Simulation summary

Compound	Symmetry	System	Method	Remark	Result	expt.
Nb3Tc4Ga2	I4/mmm	-	r²SCAN, harmonic	-	r2SCAN frequency of the lowest optical mode at Γ (negative values denote imaginary frequencies) 75 cm^-1; r2SCAN frequency of the highest-lying Γ phonon before the LO-TO correction 288 cm^-1; r2SCAN minimum phonon frequency ω_min over cell-doubling modes (< 0 if imaginary) 36 cm^-1; softest unstable phonon frequency calculated with the r2SCAN functional (negative, or 0 if there is none) 0 cm^-1; upper limit of the r2SCAN phonon spectrum 292 cm^-1; ⟨ωph⟩ (r2SCAN) 188 cm^-1	-
orthorhombic MoF4	Fdd2	temperature: 300	r²SCAN+U	-	four-phonon scattering fraction for heat-carrying modes at 300 K from the Boltzmann transport equation with r2SCAN+U 23.4 %; Λ50 (r2SCAN+U phonon BTE, 300 K) 13.3 nm	-
orthorhombic PtSnTe	Pca21	-	HSE	-	atomic volume 23.0 Å³/atom	-
rhombohedral Ir3Si2	R-3c	-	r²SCAN	-	total magnetic moment per atom 0.00 Bohr magnetons per atom	-
orthorhombic TlGdTi2O6	Pmn21	-	r²SCAN	-	atomic volume 12.0 Å³/atom	-
cubic GdIn3O6	Ia-3	-	r²SCAN	the magnetic order is undecided	total magnetic moment per atom 0.70 Bohr magnetons per atom	-
tetragonal LiMgHf	P4/nmm	-	G₀W₀@r²SCAN	-	hot-electron lifetime at 2 eV (G0W0) 5.3 fs; mean free path for inelastic scattering of 2 eV electrons at the G0W0 level 2.2 nm; mean free path for inelastic scattering of 5 eV electrons at the G0W0 level 0.6 nm; quasihole lifetime at 2 eV from one-shot GW 3.7 fs; G0W0 hole inelastic mean free path at 2 eV 1.5 nm	-
monoclinic Na2GeSi3P6	C2	-	HSE	-	total magnetic moment per atom 0.00 Bohr magnetons per atom	-
cubic Be4WO7	F-43m	temperature: 300	r²SCAN	-	maximum directional lattice thermal conductivity at 300 K from the Boltzmann transport equation with r2SCAN 43.21 W/m-K; κL (avg., isotopically pure, 300 K, r2SCAN-BTE) 44.09 W/m-K; fractional four-phonon contribution to the inverse lifetime of heat-carrying phonons at 300 K from Boltzmann transport theory at the r2SCAN level 3.2 %; phonon mean free path at 50% cumulative lattice thermal conductivity at 300 K (BTE, r2SCAN) 160.3 nm; a-axis lattice thermal conductivity at 300 K (r2SCAN, phonon BTE) 43.21 W/m-K; r2SCAN lattice thermal conductivity κL in the b direction at 300 K from the phonon Boltzmann equation 43.21 W/m-K	-
CuPtO2	I-4m2	temperature: 300, grain: 50	r²SCAN+U	-	four-phonon scattering fraction for heat-carrying modes at 300 K from the Boltzmann transport equation with r2SCAN+U 6.9 %; Λ50 (r2SCAN+U phonon BTE, 300 K) 263.6 nm; κL/κL,bulk for 50 nm grains at 300 K (r2SCAN+U) 25 %	-
monoclinic RuP4	C2/c	temperature: 300	r²SCAN	-	κL,c(300 K) from DFT (r2SCAN) + phonon BTE 16.95 W/m-K	-
ThMnB4	Pbam	(110) surface	r²SCAN	-	WF 3.27 eV	-
monoclinic TaMoO4	P2/c	-	r²SCAN+U	-	crystal density 7.95 g cm⁻³; ΔE vs. competing phases -62 meV/atom	-
cubic LaGaO3	Pm-3m	-	r²SCAN	-	total magnetic moment per atom 0.00 Bohr magnetons per atom	-
monoclinic double perovskite Sr2CaMoO6	-	-	r²SCAN	-	crystal density 4.90 g cm⁻³; ΔE vs. competing phases -23 meV/atom; crystal binding energy relative to isolated atoms 5.76 eV/atom	-
tetragonal Sr2AgCu2V3O12	I41/a	temperature: 300	r²SCAN+U	without scattering by spins	r2SCAN+U Boltzmann-transport lattice thermal conductivity κl along the highest-κ direction at 300 K 1.19 W/m-K; directionally averaged isotopically pure lattice thermal conductivity κ_lat at 300 K from the Boltzmann transport equation with r²SCAN+U 1.12 W/m-K; κL along a at 300 K (BTE, r2SCAN+U) 1.19 W/m-K; lattice contribution to the thermal conductivity along b at 300 K (Peierls–Boltzmann equation, r2SCAN with a Hubbard U correction) 1.19 W/m-K; lattice thermal conductivity along the c axis at 300 K (BTE, r2SCAN+U) 0.97 W/m-K	-
cubic BAs	F-43m	-	evGW0 from r²SCAN	-	smallest direct gap from eigenvalue self-consistent GW0 4.42 eV	smallest direct gap 4.12 eV (zinc blende, 300 K, spectroscopic ellipsometry)
tetragonal KPt2Zn2	I4/mmm	-	r²SCAN	-	ΔEf -0.35 eV/atom	-
tetragonal MgNi4Cd2Sn	P4/mmm	-	GGA-PBEsol	-	total magnetic moment per atom 0.00 Bohr magnetons per atom	-
cubic In7AlAs8	F-43m	-	r²SCAN+rVV10	-	min ω_opt(Γ) 42 cm^-1; top of the phonon spectrum at Γ with the LO–TO correction applied 327 cm^-1; dielectric factor 1/ε∞ − 1/ε0 in the Fröhlich coupling 0.0155	-
orthorhombic AgAs2	Pca21	-	HSE	-	ΔEf 0.02 eV/atom	-
cubic Rb3Bi4O12	Im-3m	-	r²SCAN	-	atomic volume 15.9 Å³/atom	-
monoclinic Si2Te3	C2	-	HSE	-	total magnetic moment per atom 0.00 Bohr magnetons per atom	-
tetragonal La6MgIn	P4/mmm	-	r²SCAN	the magnetic order is undecided	largest local moment 0.20 μ_B; spontaneous magnetization 0.01 T; magnitude of the spin polarisation P at the Fermi energy 4 %	-